Calculations on cubic MnCoRuGa [F-43m] with r2SCAN yield a maximum local spin magnetic moment μ_spin within a sphere of 3.29 μB.
Calculations on orthorhombic Sc6Co2Au [Immm] with r2SCAN yield a maximum local spin magnetic moment μ_spin within a sphere of 0.71 μB.
Calculations on Sr2Mn3As2O2 [I4/mmm] with r2SCAN yield a maximum local spin magnetic moment μ_spin within a sphere of 3.87 μB. In experiments on Sr2Mn3As2O2 (I4/mmm), the ordered moment is 3.5 μB (for Mn, 4 K, neutron powder diffraction).
Calculations on tetragonal TaCo2Cu [P4/mmm] with r2SCAN yield a maximum local spin magnetic moment μ_spin within a sphere of 0.50 μB.